Crystal & Space group & System & Theory & Calculated minimum vertical band gap [eV] & observed \\
\hline
CsGeI2Br & Pmmm & at a pressure of 2 GPa & HSEsol & 2.177 & - \\
K2CaC2O6 & R-3m & - & r2SCAN+rVV10 & 5.049 & - \\
wurtzite ZnS & P63mc & -2.4% biaxial strain in the (0001) plane & HSE06@PBE & 3.456 & unstrained ZnS (2H, P63mc): band gap = 3.89 eV \\
HfGeTa2O8 & Pmm2 & - & rVV10 & 1.239 & - \\
rhombohedral sodium metaniobate & R3c & - & HSE06@PBE & 4.708 & NaNbO3 (Pbcm): smallest direct gap = 4.45 eV (295 K, spectroscopic ellipsometry) \\
galena (lead sulphide) & Fm-3m & - & GW (G0W0@LDA) & 0.607 & smallest direct gap = 0.41 eV (rocksalt, 300 K, direct) \\
TiGeC2 & P63mc & +1.6% biaxial (0001) strain at constant perpendicular cell length & GW (G0W0@PBE) & 1.699 & - \\
ordered In1.5Ga0.5O3 & R3 & biaxial ε∥ = +3%, (0001) plane & DFT (PBEsol) & 0.904 & - \\
ordered HgS0.25Se0.25Te0.5 & P3m1 & - & PBE0 & 0.423 & - \\
Ga4Al2P3As3 & Cm & uniaxially strained by +3% along [010] & HSE06@PBE & 1.430 & - \\
Ga4TeSe2S & P3m1 & on the lattice of Al4TeSe2S & PBE0@PBE & 1.648 & - \\
PbSiC2 & P3m1 & - & PBEsol+D3(BJ) & 0.234 & - \\
PbGeTi2O6 & I4mm & - & DFT (PBE) & 2.594 & - \\
In2GaAlN4 & P21 & +4.5% shear strain between [100] and [010] & HSE06 hybrid DFT & 1.895 & - \\
SnCdO2 & P4mm & - & r2SCAN+rVV10 & 1.238 & - \\
AlBAs2 & R3m & uniaxially strained by -1.5% along [0001] & PBE0@PBE & 2.073 & - \\